According to r²SCAN+U, FeCrO3 (C2/m) has an average volume per atom of 10.8 Å³/atom.
According to r²SCAN+U, MnTiCl₅ (#12) has an average volume per atom of 25.2 Å³/atom.
At the DFT (r2SCAN) level, FeIr₂Zn (#225) shows an average volume per atom of 13.4 Å³/atom.
According to DFT (r2SCAN), KTlI₂ (#187) has an average volume per atom of 55.0 Å³/atom.
According to DFT (r2SCAN), Li₂PdF₆ (#136) has an average volume per atom of 10.7 Å³/atom. Experiment gives Li2PdF6 (P21/c) a volume of 10.73 Å³/atom (diffraction).
At the DFT (r2SCAN) level, CaSm₄Ni₂B₆ (#166) shows an average volume per atom of 16.1 Å³/atom.
According to DFT (r2SCAN), Ti2Ni9Si (R-3m) has an average volume per atom of 11.1 Å³/atom.
At the r²SCAN+rVV10 level, Li2PtO3 (C2/m) shows an average volume per atom of 9.2 Å³/atom.